Computed values

PBE+D3(BJ) run on tetragonal ordered Cd₀.₅Hg₀.₅Br₂ (P4̄m2, #115) finished: relative permittivity εr (electronic contribution, averaged over directions) = 4.294
PBEsol run on orthorhombic YGa₂N₃ (Immm, #71) (remark: doubtful) finished: relative permittivity εr (electronic contribution, averaged over directions) = 9.665, long-wavelength index of refraction (isotropic average) = 3.109
PBE+D3(BJ) run on monoclinic SnSSe (P2/m, #10), +3% [001] uniaxial strain (remark: doubtful) finished: relative permittivity εr (electronic contribution, averaged over directions) = 10.71, long-wavelength index of refraction (isotropic average) = 3.273
PBEsol run on trigonal LiInS₂ (lithium indium sulfide) (P3m1, #156) (remark: doubtful) finished: relative permittivity εr (electronic contribution, averaged over directions) = 5.463
PBEsol+D3(BJ) run on trigonal selenium, under biaxial strain of +2.4% in the (0001) plane (remark: doubtful) finished: relative permittivity εr (electronic contribution, averaged over directions) = 18.26, long-wavelength index of refraction (isotropic average) = 4.273; vs measured: unstrained Se (P3121): electronic permittivity 6.6 (in the basal plane, crystalline, infrared); unstrained Se (trigonal, P3121): refractive index 3 (middle principal value)
PBEsol run on trigonal InGaAlP₃ (P3m1, #156) (remark: doubtful) finished: relative permittivity εr (electronic contribution, averaged over directions) = 9.982
PBEsol run on BaSrZrSnO6 (P42/mmc) finished: relative permittivity εr (electronic contribution, averaged over directions) = 4.513, long-wavelength index of refraction (isotropic average) = 2.124, birefringence Δn (ne − no) = 0.001
PBE run on 2H-CuAlO2 (P63/mmc), at 12 GPa finished: relative permittivity εr (electronic contribution, averaged over directions) = 5.851; vs measured: CuAlO2 (R-3m) at ambient pressure: electronic permittivity 3.6 (single crystal, along c, refractive index from interference fringes)
PBEsol run on half-Heusler TiPdSn (remark: doubtful) finished: relative permittivity εr (electronic contribution, averaged over directions) = 23.22, long-wavelength index of refraction (isotropic average) = 4.819
PBE+D3(BJ) run on tetragonal ZnO (zinc(II) oxide) (P4₂/mnm, #136) (remark: doubtful) finished: relative permittivity εr (electronic contribution, averaged over directions) = 5.114; vs measured: ZnO (2H, P63mc): electronic permittivity 3.72
PBE+D3(BJ) run on anti-CdCl2-type caesium oxide finished: relative permittivity εr (electronic contribution, averaged over directions) = 4.516, long-wavelength index of refraction (isotropic average) = 2.125
LDA run on B1 barium sulphide finished: relative permittivity εr (electronic contribution, averaged over directions) = 5.139, long-wavelength index of refraction (isotropic average) = 2.267, birefringence Δn (ne − no) = 0.000; vs measured: electronic permittivity 4.64 (rock-salt), refractive index 2.155 (B1, rock salt, at 589 nm)
r2SCAN run on tetragonal ordered Cs₀.₅Rb₀.₅Cl₀.₇₅Br₀.₂₅ (P4mm, #99) finished: relative permittivity εr (electronic contribution, averaged over directions) = 2.599
r2SCAN run on cubic AlN (aluminum nitride) (F4̄3m, #216) finished: relative permittivity εr (electronic contribution, averaged over directions) = 4.256; vs measured: electronic permittivity 4.2 (zinc blende)
PBEsol run on orthorhombic MgSiSb₂ (Pna2₁, #33) (remark: doubtful) finished: relative permittivity εr (electronic contribution, averaged over directions) = 12.93, long-wavelength index of refraction (isotropic average) = 3.595
PBE run on monoclinic ordered Al₀.₂₅In₀.₅Ga₀.₂₅N (Cm, #8) (remark: doubtful) finished: relative permittivity εr (electronic contribution, averaged over directions) = 7.029, long-wavelength index of refraction (isotropic average) = 2.651
PBEsol run on rhombohedral YAlO₃ (yttrium orthoaluminate) (R3̄c, #167) finished: relative permittivity εr (electronic contribution, averaged over directions) = 4.286, long-wavelength index of refraction (isotropic average) = 2.070, birefringence Δn (ne − no) = -0.048; vs measured: YAlO3 (Pnma): refractive index 1.97 (mean index), size of the birefringence 0.017 (single crystal, at 589 nm); YAlO3 (orthorhombic distorted perovskite (Pbnm), Pnma): electronic permittivity 3.625 (single crystal, along b, 300 K, spectroscopic ellipsometry)
PBEsol run on cubic AlSb (aluminum antimonide) (F4̄3m, #216), under biaxial strain of +2.4% in the (111) plane (remark: doubtful) finished: relative permittivity εr (electronic contribution, averaged over directions) = 12.55, long-wavelength index of refraction (isotropic average) = 3.543; vs measured: unstrained AlSb (F-43m): electronic permittivity 10.2 (optical dielectric constant), refractive index 3.445 (at 1100 nm, 300 K, transmission and reflectance)
PBE run on Ag2SiF6 (Fm-3m) finished: relative permittivity εr (electronic contribution, averaged over directions) = 2.659, long-wavelength index of refraction (isotropic average) = 1.631, birefringence Δn (ne − no) = 0.000
PBE run on rhombohedral Cu₃TeS₃Cl (R3m, #160), under biaxial strain of +0.5% in the (112̄0) plane (remark: doubtful) finished: relative permittivity εr (electronic contribution, averaged over directions) = 10.24, long-wavelength index of refraction (isotropic average) = 3.199
PBEsol run on B3 aluminum arsenide finished: relative permittivity εr (electronic contribution, averaged over directions) = 9.549, long-wavelength index of refraction (isotropic average) = 3.090, birefringence Δn (ne − no) = 0.000; vs measured: electronic permittivity 8.16 (sphalerite, extrapolated to high frequency), refractive index 3.2 (300 K)
PBE run on GaAl5Sb6 (P3m1) (remark: doubtful) finished: relative permittivity εr (electronic contribution, averaged over directions) = 14.18, long-wavelength index of refraction (isotropic average) = 3.766
r2SCAN run on rhombohedral Ca₂F₃Cl (R3m, #160) finished: relative permittivity εr (electronic contribution, averaged over directions) = 2.396, long-wavelength index of refraction (isotropic average) = 1.548, birefringence Δn (ne − no) = -0.013
PBEsol run on cubic ScN (scandium mononitride) (F4̄3m, #216), lattice fixed to that of GaN finished: relative permittivity εr (electronic contribution, averaged over directions) = 7.306, long-wavelength index of refraction (isotropic average) = 2.703, birefringence Δn (ne − no) = 0.000; vs measured: ScN (Fm-3m): electronic permittivity 8.3 (film, spectroscopic ellipsometry); unstrained ScN (Fm-3m): refractive index 2.46